Calculated properties

monoclinic sodium manganese titanium sulfide (Na2MnTiS4) in P2/m, No. 10; r²SCAN; volume: 19 Å³ per atom
hexagonal thorium chloride (ThCl3) in P6_3/mmc, No. 194; r2SCAN+rVV10; formation energy: -2.2 eV per atom
D03 YMg3 in Fm-3m; GGA-PBE; bulk modulus: 41 GPa
orthorhombic lithium manganese chloride (Li2MnCl4) in Cmmm, No. 65; r2SCAN+rVV10; volume: 19 Å³ per atom
triclinic cesium niobium oxide (CsNbO3) in P-1, No. 2; r²SCAN; calculated band gap: 4.0 eV
cubic La2AgAu intermetallic in Fm-3m, No. 225; GGA-PBE; density: 8.78 g/cm³; energy above competing phases: 23 meV/atom; cohesive energy: 4.03 eV/atom; states at Fermi level: 1.00 per eV per atom
TiCl3 in Fddd; r2SCAN+U+rVV10; largest altermagnetic splitting: 0.08 eV; mean altermagnetic splitting: 0.024 eV; lead of the best altermagnetic order over the best other: 0.4 meV per magnetic atom
Zr2NiBe3 in P6/mmm; r²SCAN; formation energy: -0.2 eV per atom
tetragonal Cs2AuSn intermetallic in I-42m, No. 121; r²SCAN; volume: 52 Å³ per atom
Fe4Co3Ga in R-3m; GGA-PBE; density: 8.35 g/cm³; energy above competing phases: 38 meV/atom; cohesive energy: 4.76 eV/atom; states at Fermi level: 0.60 per eV per atom
monoclinic lithium indium chloride (Li3InCl6) in C2, No. 5; r²SCAN; formation energy: -1.8 eV per atom
double perovskite Cs2CuInBr6; HSE; calculated band gap: 0.4 eV
hexagonal iron silicide (Fe3Si) in P6_3/mmc, No. 194; r²SCAN; density: 7.09 g/cm³; energy above competing phases: 46 meV/atom; cohesive energy: 4.82 eV/atom; states at Fermi level: 0.56 per eV per atom; vs measured: Fe3Si (cubic, Fm-3m): density 7.23 g/cm³
monoclinic cesium sodium zirconium arsenide (Cs3Na2ZrAs3) in C2/m, No. 12; GGA-PBE; formation energy: -0.6 eV per atom
tetragonal lithium lanthanum tantalum oxide (Li2LaTa2O7) in I4mm, No. 107; a learned potential, which relaxed it where DFT didn't; volume, as a learned potential alone relaxes it: 13.17 Å³ per atom; formation energy, as a learned potential alone relaxes it: -2.871 eV per atom; energy above rivals, as a learned potential alone relaxes it: 271 meV per atom
CaSO4·2H2O gypsum; r²SCAN; formation energy: -1.7 eV per atom; vs measured: formation enthalpy -2023 kJ/mol for CaH4SO6, or -1.747 eV per atom (at 298 K)
KCrBr3 in Cc; r2SCAN+U+rVV10; formation energy: -1.4 eV per atom
Ta2Nb3B4N3 in P-6m2; r²SCAN; volume: 10 Å³ per atom
monoclinic Fe(OH)3 in Cc, No. 9; r²SCAN; largest atomic moment: 3.90 μB; magnetisation: 0.00 T; lead of parallel spins over the best other order: -212 meV per magnetic atom
hexagonal lithium europium arsenide (LiEuAs) in P6_3/mmc, No. 194; r²SCAN; density: 5.83 g/cm³; energy above competing phases: 6 meV/atom; cohesive energy: 3.41 eV/atom; states at Fermi level: 0.16 per eV per atom
trigonal titanium tantalum sulfide (Ti2TaS6) in P-31m, No. 162; r2SCAN+rVV10; density: 4.47 g/cm³; energy above competing phases: -4 meV/atom; cohesive energy: 5.49 eV/atom; states at Fermi level: 0.40 per eV per atom
hexagonal lithium sulfide (Li2S) in P-62m, No. 189; HSE; calculated band gap: 4.0 eV
orthorhombic zirconium nickel boride (ZrNiB2) in Pnma, No. 62; GGA-PBE; formation energy: -0.7 eV per atom
cubic K3Sb in Fm-3m, No. 225; GGA-PBE; magnetic moment: 0.0 μB per atom